Ti2Co3Al3 [P4mm] was studied in DFT (r2SCAN), where its heat of formation equals -0.33 eV atom⁻¹. Within DFT-PBEsol, tetragonal ordered In0.8Ga0.2P [I-4, #82] is found to have a compression modulus of 70 GPa. tetragonal Pb4SSe2Te [P-4m2, #115] was studied in DFT-PBEsol, where its reciprocal of the direction-averaged inverse hole effective mass equals 0.486 m_e. tetragonal Hf4WMn5 [P4/mmm, #123] was studied in DFT (r2SCAN) (remark: doubtful), where its Poisson's ratio νH in the Hill approximation equals 0.273, its polycrystalline longitudinal sound velocity equals 4.482 km s⁻¹, its S-wave velocity of the polycrystalline material equals 2.506 km s⁻¹ and its Debye temperature (elastic) equals 333.6 K. La3SnN2 [I4/mmm] was studied in DFT (r2SCAN), where its heat of formation equals -1.31 eV atom⁻¹. Within hybrid DFT (HSE06), ilmenite NiTiO3 [R-3, #148] (+2% uniaxial strain along [0001]) is found to have a largest atomic spin magnetic moment of 1.724 μ_B, a strain-induced change in total energy of 2.938 meV atom⁻¹ and a σ (uniaxial, tension positive) of 4.773 GPa. In experiments on unstrained NiTiO3 (R-3), the ordered moment is 2.3 μB (for Ni, neutron diffraction). orthorhombic CH3Cl3Sn [Pnma, #62] (at 6 GPa) was studied in r²SCAN+D3(BJ), where its atomic volume equals 14.7 Å³/atom. Experimentally, CH3Cl3Sn (Pnma) at ambient pressure has a volume of 20.38 Å³/atom (293 K, diffraction). Within DFT-PBEsol, Co4Pd3Mn2 [C2/m] is found to have an electronic density of states near the Fermi level (within about 0.2 eV) of 1.064 states/eV per atom, a spin polarisation near the Fermi level of -45.03 % and a largest atomic spin magnetic moment of 3.328 μ_B.